Simulation summary

Calculations on NaCa2Ga4 (Immm) (-2.25% biaxial strain in the (100) plane) with r²SCAN yield a lattice parameter along the a axis of 4.172 Å, a b-axis lattice constant of 4.286 Å, a lattice parameter c of 18.79 Å, a calculated density of 3.776 g/cm3, a mean NN distance of 2.769 Å and a minimum first-shell distance around Ca of 3.102 Å. Measurements on unstrained PbO (Pbcm) find a volume of 19.08 Å³/atom (diffraction). With r²SCAN+rVV10, we obtain for beta-PbO (+3.6% biaxial strain in the (100) plane) a volume of 20.2 A^3/atom. With LDA, we obtain for Zn<sub>2</sub>PSb<sub>3</sub> (#36) a mean density of states in a window of roughly ±0.4 eV centred on E<sub>F</sub> of 0.251 states/eV per atom. With PBEsol+D3, we obtain for zinc mercury selenide (Zn<sub>5</sub>Hg<sub>2</sub>Se<sub>7</sub>) (#160) (remark: doubtful: the gap is so narrow that the bands may be crossed or inverted) a calculated minimum direct energy gap of 0.136 eV. Calculations on C<sub>9</sub>H<sub>9</sub>NO<sub>2</sub> (#2) with r²SCAN+D3(BJ) (remark: doubtful) yield an electron effective mass of 1.47 m_e. Calculations on Ni3Rh3Al2 (Pmmm) with LDA yield a mean density of states in a window of roughly ±0.2 eV centred on E<sub>F</sub> of 1.051 states/eV per atom, a spin polarization near E<sub>F</sub> of -1.72 % and a largest local magnetic moment (spin contribution) of 0.110 μB. With PBEsol+DMFT, we obtain for CrAs2 (Pnn2) (at 7.5 GPa) a largest paramagnetic-state d-shell local moment at long times of 2.413 μB and a largest instantaneous d-shell moment m<sub>inst</sub> of 2.834 μB. Calculations on FrRb2NbTe4 (I-42m) with PET-MAD-S 1.6 (machine-learned potential) yield a c<sub>11</sub> of 24.73 GPa, a c<sub>12</sub> of 4.68 GPa, a c<sub>13</sub> of 3.76 GPa, a c<sub>33</sub> of 23.43 GPa and a c<sub>44</sub> of -1.29 GPa. With optB88-vdW, we obtain for cadmium zinc tin oxide (CdZnSnO<sub>4</sub>) (#51) (remark: doubtful) a hole effective mass (harmonic mean over directions) of 3.123 m_e. Calculations on BaCd2 (Imma) with HISS yield a calculated energy band gap of 0.00 eV. With optPBE-vdW, we obtain for nickel aluminum chloride (NiAlCl<sub>6</sub>) (#12) (+3% biaxial strain in the (100) plane) a calculated energy band gap of 0.00 eV. Calculations on Al<sub>2</sub>Ga<sub>4</sub>As<sub>3</sub>Sb<sub>3</sub> (#156) with PET-OMAD-S (machine-learned potential) yield a volume of 25.7 A^3/atom. Calculations on vanadium molybdenum oxide (VMo<sub>2</sub>O<sub>8</sub>) (#164) with LDA yield a mean density of states in a window of roughly ±0.4 eV centred on E<sub>F</sub> of 0.297 states/eV per atom, a spin polarization near E<sub>F</sub> of 55.05 % and a largest local magnetic moment (spin contribution) of 0.701 μB. With r²SCAN+D3(BJ), we obtain for WNbS<sub>2</sub>Se<sub>2</sub> (#164) a volume of 19.9 A^3/atom. With LDA, we obtain for intermetallic Fe<sub>2</sub>CoNi<sub>5</sub> (#47) a mean density of states in a window of roughly ±0.2 eV centred on E<sub>F</sub> of 0.697 states/eV per atom, a spin polarization near E<sub>F</sub> of -53.82 % and a largest local magnetic moment (spin contribution) of 2.659 μB. Calculations on Sr6Ca6SnSi5 (P-6) (+0.75% biaxial strain in the (0001) plane) with r²SCAN yield a volume of 31.5 A^3/atom. With r²SCAN, we obtain for barium platinate (Cmcm) a K<sub>0</sub> of 154 GPa. Experimentally, La3Se4 (I-43d) has a formation enthalpy of -1340 kJ/mol (298 K). Calculations on La3Se4 (R-3m) with LDA (remark: doubtful: it includes the strain energy of another functional's geometry) yield a heat of formation of -1.87 eV per atom. Calculations on intermetallic RhAg<sub>3</sub>Cu<sub>4</sub> (#10) (+2.4% biaxial strain in the (001) plane) with HSE yield a mean density of states in a window of roughly ±0.2 eV centred on E<sub>F</sub> of 0.362 states/eV per atom. Calculations on barium strontium ruthenium sulfide (Ba<sub>2</sub>SrRuS<sub>6</sub>) (#87) with GGA-PBEsol yield a net magnetic moment μ of 0.04 μ_B/atom. Calculations on AlGaS2Te (P43) with PET-MAD-S 1.6 (machine-learned potential) yield a Voigt–Reuss–Hill shear modulus of 23.24 GPa, a Young's modulus E in the Hill approximation of 55.98 GPa, a maximum phonon frequency at Γ (simulation cell) of 442.1 cm^-1, a ΔE vs. Pmm2 order of -0.691 meV per atom, a Hill-averaged Poisson ratio of 0.205 and an aggregate compressional wave velocity V<sub>P</sub> of 4.108 km/s. Calculations on strontium iron bismuth oxide (SrFeBi<sub>2</sub>O<sub>6</sub>) (#146) (+1% uniaxial strain along [0001]) with GGA-PBEsol yield a volume of 14.6 A^3/atom. Calculations on intermetallic WCu<sub>7</sub> (#225) (on the lattice of WRh7) with r²SCAN (remark: doubtful: the run may have ended in a false, metastable or unconverged electronic or spin state) yield a K<sub>0</sub> of 125 GPa. With rVV10, we obtain for C<sub>6</sub>H<sub>8</sub>N<sub>10</sub>O<sub>10</sub> (#2) (-1.6% biaxial strain in the (010) plane) a calculated minimum direct energy gap of 2.181 eV. Calculations on Co3Pt2 (P-3m1) (on the lattice of Co3Ni2) with BEEF-vdW yield a net magnetic moment μ of 0.99 μ_B/atom. Calculations on intermetallic MoPt<sub>3</sub> (#47) with MS-B86bl yield a heat of formation of -0.30 eV per atom. Calculations on barium aluminum oxide (Ba<sub>3</sub>Al<sub>2</sub>O<sub>6</sub>) (#139) with SevenNet-0 (machine-learned potential) yield a lowest Γ-point phonon frequency excluding acoustic modes (imaginary reported as negative) of 68.12 cm^-1. Calculations on barium tin titanium oxide (Ba<sub>2</sub>SnTiO<sub>6</sub>) (#225) with r²SCAN yield a ΔE relative to P4/mmm of -7.05 meV per atom. Calculations on silver copper indium sulfide (AgCuIn<sub>2</sub>S<sub>4</sub>) (#121) (+1.12% shear strain between [001] and [110]) with HSE yield a calculated minimum direct energy gap of 1.209 eV, a median photon energy of the optical transitions of 6.520 eV, an energy relative to the unstrained structure of 0.228 meV per atom and a τ of 0.336 GPa. In experiments on unstrained Mg2Si (cubic, Fm-3m), the band gap is 0.77 eV. With HSE06@PBE, we obtain for antifluorite Mg<sub>2</sub>Si (+0.8% uniaxial strain along [111]) a calculated energy band gap of 0.59 eV. With LDA, we obtain for MAX-phase InZr<sub>2</sub>N (+1% uniaxial strain along [0001]) a mean density of states in a window of roughly ±0.2 eV centred on E<sub>F</sub> of 0.404 states/eV per atom. Experiment gives CrSi (P213) a volume of 12.33 Å³/atom (diffraction). With MACE-MPA-0 (machine-learned potential), we obtain for FeSi-type CrSi a volume of 12.5 A^3/atom.